With DFT (r2SCAN), we obtain for the (100) facet of Y2Zn2Al (P4/mbm) (6.9 Å slab) a surface energy σ of 1.26 J m⁻². Calculations on Hf substituting for La in Mg6La2Si3 (P31m) (1 in 12) with AM05 yield a DOS within ~0.4 eV of EF of 0.257 states/eV per atom. With r2SCAN+rVV10, we obtain for MnPtNi4 (P2/m) an atomic volume of 11.8 Å³/atom. Calculations on a freestanding sheet of Sn2NiF6 (P-3) (2L) with HISS yield a magnetic moment per atom of 0.22 μB/atom. With DFT (PBEsol), we obtain for the (010) facet of PdAu2Sn4 (C2/m) (4.2 Å slab) a DOS within ~0.2 eV of EF of 0.586 states/eV per atom. Calculations on neutral V_{La} (next to 3 F) in La2Se2HF (P-6m2) (24-atom supercell) with DFT (r2SCAN) (remark: doubtful: the moment doesn't fit the electron count, so bands are partly filled on this k-mesh) yield a total magnetic moment per cell of 0.837 μ_B and a largest on-site spin moment of 0.099 μ_B. With DFT (r2SCAN), we obtain for neutral V_{Cd} in cubic perovskite CsCdCl3 (40-atom supercell) an average outward movement of the atoms coordinating the defect site of 0.158 Å and a maximum host-atom displacement of 0.158 Å. With DFT (PBEsol), we obtain for the (101) facet of MoIr3Al2 (P4/mmm) (13.8 Å slab) a work function of 4.36 eV. With MS0, we obtain for the (110) facet of IrGe (Pnma) (9.0 Å slab) a calculated band gap of 0.00 eV. When bulk IrGe (B13, MnP type, Pnma) is measured, the band gap is 0 eV (a metal, no gap). Calculations on neutral Li_{i} in TaSn2SSe5 (Cm) (supercell size: 27 atoms, reference: pure elements) with r2SCAN+D3(BJ) yield a ΔEf of -1.99 eV. Calculations on VCr5Mo (P21/m) with DFT (PBEsol) yield a calculated band gap of 0.00 eV. With DFT (r2SCAN), we obtain for a film, in (100) orientation, of Mg4PdAl (film thickness ~10 Å) a calculated band gap of 0.00 eV. With rVV10, we obtain for CaOCl (C2/m) (remark: doubtful) a hole effective mass (harmonic mean over directions) of 2.347 m₀. With PET-OMat-S (machine-learned potential), we obtain for Mg5Rh4In (P4/mmm) an incompressibility of 84 GPa. Calculations on AgSn4Se5 (I4/m) with r2SCAN-L (remark: doubtful: it includes the strain energy of another functional's geometry) yield an E_form of -0.36 eV atom⁻¹. Calculations on BaAs2P (C2/m) with hybrid DFT (HSE06) yield an atomic volume of 26.9 Å³/atom. Calculations on Pt substituting for Pd in Ba8Pd3Cu (R-3m) (1 in 6) with SOGGA yield a DOS within ~0.4 eV of EF of 0.757 states/eV per atom. With PBEsol+DMFT, we obtain for the (0001) facet of Rh2Pd3 (R-3m) (11.1 Å slab) a maximum long-time d-shell magnetic moment in the paramagnetic phase of 0.443 μ_B, a highest instantaneous on-site magnetic moment of the d electrons of 1.394 μ_B and an effective mass enhancement of 1.422. Calculations on Ga_{In} (site 2 of 4) in Ni6CuIn5 (P-6m2) (substituted fraction x = 1/15) with hybrid DFT (HSE06) yield a DOS within ~0.4 eV of EF of 0.309 states/eV per atom. Calculations on As_{In} in delafossite AgInO2 (substituted fraction x = 1/7) with hybrid DFT (HSE06) yield a calculated largest energy gap near the Fermi level of 1.754 eV and a calculated energy gap between occupied and unoccupied states of 1.754 eV. In the lab, AgInO2 (R-3m) shows an optical gap of 2.1 eV (from a Tauc plot, at an unstated temperature, by diffuse reflectance, on a powder). Calculations on YAuSi (Pnma) with hybrid DFT (HSE06) (remark: doubtful: it includes the strain energy of another functional's geometry) yield an E_form of -0.88 eV atom⁻¹. Calculations on the (100) facet of orthorhombic Pt3Si (8.3 Å slab) with hybrid DFT (HSE06) yield a DOS within ~0.2 eV of EF of 0.297 states/eV per atom. Calculations on a freestanding sheet of 14H-PbI2 (3L) with HISS yield an E_vac − E_VBM of 7.02 eV. Calculations on the (10-11) facet of Ta6Fe7 (R-3m) (8.2 Å slab) with DFT (PBEsol) yield a surface energy σ of 3.44 J m⁻². With DFT (PBEsol), we obtain for SrLa2P (R3m) a DOS within ~0.2 eV of EF of 1.332 states/eV per atom and a mean Fermi speed of 1.947 10⁵ m/s. Calculations on the (100) facet of Ca4PdIn (C2/c) (8.5 Å slab) with hybrid DFT (HSE06) yield a work function of 2.52 eV. With DFT (r2SCAN), we obtain for MgScPtAu (F-43m) an E_form of -0.95 eV atom⁻¹. Calculations on Mn substituting for Co (site 2 of 2) in Co2NiCuAl4 (Pmm2) (1 in 8) with DFT (PBEsol) yield a DOS within ~0.4 eV of EF of 0.485 states/eV per atom. With DFT (r2SCAN), we obtain for hexagonal Mn3Sn (P63/mmc) a DOS within ~0.4 eV of EF of 0.743 states/eV per atom, a spin polarization P close to the Fermi level of -48.39 % and a largest on-site spin moment of 3.848 μ_B. Experimentally, it has an ordered moment of 3 μB (hexagonal, AB-stacked breathing kagome, for Mn, neutron diffraction). With DFT (PBEsol), we obtain for Zr substituting for Ir in A15 Ti3Ir (Pm-3n) (1 in 8) a ΔE_sub of 3.18 eV. With hybrid DFT (HSE06), we obtain for Pb_{In} (site 3 of 3) in In3GaAl4As8 (Cm) (substituted fraction x = 1/6) a calculated largest energy gap near the Fermi level of 0.475 eV and a calculated energy gap between occupied and unoccupied states of 0.000 eV. With DFT (r2SCAN), we obtain for AlB2-type MoB2 a DOS within ~0.4 eV of EF of 0.471 states/eV per atom.